Q: What does HISS give for the (110) surface of K2Pd3Se4 [Fmmm] (8.2 Å film)?
A: The calculated band gap is 0.00 eV.

Task: estimate the DFT-PBEsol result for the (100) surface of Ti2NbCN2 [I4mm] (4.6 Å film).
Answer: calculated band gap 0.00 eV

Q: What does r²SCAN+SOC give for the (100) surface of SrAu2Al2 [P4/nmm] (8.9 Å film)?
A: The calculated band gap is 0.00 eV.

Task: estimate the HISS+SOC result for LaSi [Cmcm].
Answer: calculated band gap 0.00 eV
In experiments on LaSi (Pnma), the band gap is 0 eV (a metal, no gap).

Q: What does TASK give for a (001)-oriented Sc<sub>2</sub>Ti<sub>2</sub>Sn<sub>2</sub>N surface [I4/mmm] (7.4 Å thick)?
A: The calculated band gap is 0.00 eV.

Q: What does LDA (VWN) give for a nanosheet of ScCl [R-3m] (2 layers thick)?
A: The calculated band gap is 0.00 eV.

Task: estimate the DFT (r2SCAN) result for a (100)-oriented VPt<sub>4</sub>Pd<sub>2</sub> surface [C2/m] (8.6 Å thick).
Answer: calculated band gap 0.00 eV

Q: What does LC-ωPBE give for ZrMnRhGe [F-43m]?
A: The calculated band gap is 4.92 eV.

Q: What does hybrid DFT (HSE06) give for the (110) surface of Nb8Pt [I4/mmm] (13.7 Å film)?
A: The calculated band gap is 0.00 eV.

Task: estimate the DFT (LDA) result for a (101)-oriented Ca<sub>3</sub>Ga<sub>2</sub>O<sub>6</sub> surface [I4/mmm] (7.4 Å thick).
Answer: calculated band gap 1.88 eV

Task: estimate the r²SCAN+rVV10 result for the (001) surface of PdNi2Sn4 [C2/m] (15.2 Å film).
Answer: calculated band gap 0.00 eV

Q: What does hybrid DFT (HSE06) give for a (100)-oriented SrPdRuGe<sub>2</sub> surface [I-4m2] (8.4 Å thick)?
A: The calculated band gap is 0.00 eV.

Q: What does optB88-vdW give for PdZn<sub>3</sub> [I4/mmm]?
A: The calculated band gap is 0.00 eV.

Q: What does HISS+SOC give for a (110)-oriented Sr<sub>2</sub>V<sub>2</sub>O<sub>7</sub> surface [C2/m] (17.6 Å thick)?
A: The calculated band gap is 5.70 eV.
Measurements on bulk Sr2V2O7 (P-1) find a band gap of 2.97 eV (powder, UV-visible absorption edge).

Q: What does hybrid DFT (HSE06) give for the (110) surface of Ru2PtNiAl4 [P4/mmm] (6.4 Å film)?
A: The calculated band gap is 0.00 eV.

Task: estimate the DFT (r2SCAN) result for the (001) surface of AgTeF6 [Fm-3m] (8.6 Å film).
Answer: calculated band gap 0.00 eV

Task: estimate the rev-vdW-DF2 result for BaY<sub>2</sub>O<sub>2</sub> [I4/mmm].
Answer: calculated band gap 0.00 eV

Q: What does hybrid DFT (HSE06) give for a (010) slab of Mg<sub>2</sub>NiGa<sub>3</sub> (~8 Å thick, indexed on the ordered crystal's axes, outermost Mg replaced by Cd)?
A: The calculated band gap is 0.00 eV.

Q: What does N12-SX give for C [P6/mmm]?
A: The calculated band gap is 0.00 eV.
When C (phase not stated) is measured, the band gap is 5.48 eV (0 K, indirect).

Task: estimate the vdW-DF-cx result for NiV<sub>2</sub>Se<sub>6</sub> [C2/m].
Answer: calculated band gap 0.00 eV

Q: What does DFT (LDA) give for Fe<sub>3</sub>Co<sub>2</sub>Ni<sub>2</sub> [R3m]?
A: The calculated band gap is 0.00 eV.

Q: What does PBEsol+D3 give for Sn<sub>2</sub>Ge<sub>2</sub>S<sub>3</sub>Se<sub>5</sub> [Pm]?
A: The calculated band gap is 0.30 eV.

Q: What does evGW0@PBEsol give for In<sub>2</sub>Al<sub>2</sub>PAs<sub>3</sub> [Cmm2]?
A: The calculated band gap is 1.60 eV.

Q: What does EV93 give for Li<sub>4</sub>CaBi<sub>2</sub> [C2/m]?
A: The calculated band gap is 0.52 eV.